Calculations on a (110) film of MnBiO4 (about 8 Å thick (on the ordered crystal's own axes), with S for the outermost O) with DFT-LDA yield a density of states within about 0.2 eV of the Fermi level of 0.259 states/eV per atom, a spin polarisation near the Fermi level of 94.10 % and a largest spin moment on one atom of 2.465 μB.
Calculations on an atomically thin sheet of monoclinic BiSbS₃ (C2/m) (2 monolayers) with r2SCAN+D3(BJ) yield an ionization potential of 6.06 eV.
With GGA-PBEsol, we obtain for a substitutional barium impurity at the strontium site in orthorhombic SrSnO₃ (Pnma) (substitution level 1/8) a substitution energy of 0.31 eV.
Calculations on an atomically thin sheet of rhombohedral Hf₃VTe₈ (R3̄m) (1 ML) with r2SCAN+D3(BJ) yield a density of states within about 0.2 eV of the Fermi level of 0.376 states/eV per atom and a spin polarisation near the Fermi level of 66.23 %.
Calculations on a (110) film of Rb2MnCu2Te4 (about 8 Å thick (on the ordered crystal's own axes), with Se for the outermost Te) with r2SCAN meta-GGA yield a largest spin moment on one atom of 3.687 μB.
With r2SCAN meta-GGA, we obtain for NbCu2Al (P4/mmm) a density of states within about 0.4 eV of the Fermi level of 0.516 states/eV per atom.
With HSE06 hybrid DFT, we obtain for orthorhombic Hf₃Ti₂In (Cmmm) a computed band gap of 0.00 eV.
With DFT-LDA, we obtain for rhombohedral SnS₂ (R3̄m) a computed widest gap near the Fermi level of 1.254 eV and a computed gap between filled and empty levels of 1.254 eV. When SnS2 (2H polytype, hexagonal layered, P-3m1) is measured, the band gap is 2.25 eV (single crystal, 300 K, FTIR optical absorption).
With r2SCAN+SOC, we obtain for a (101̄0) slab of hexagonal TaCrAlC (P6₃mc) (d_slab = 5.1 Å) a density of states within about 0.2 eV of the Fermi level of 0.429 states/eV per atom, a largest spin moment on one atom of 3.046 μB and a largest orbital moment on one atom, in size of 0.033 μB.
Calculations on a neutral titanium interstitial in trigonal TiSn₃S₆Se₂ (P3̄m1) (pure-element reservoirs, 36-atom supercell) with rVV10 yield a defect formation energy of -1.83 eV.
Calculations on orthorhombic Al₈N₂P₄SbAs (Amm2) with r2SCAN meta-GGA yield an energy of formation of -0.68 eV per atom.
With MACE-MPA-0+D3(BJ) (machine-learned potential), we obtain for a substitutional bismuth impurity at the tellurium site (site 3 of 3) in trigonal In₄Ga₂Te₃Se₃ (P3m1) (substitution level 1/9) a substitution energy of 0.98 eV.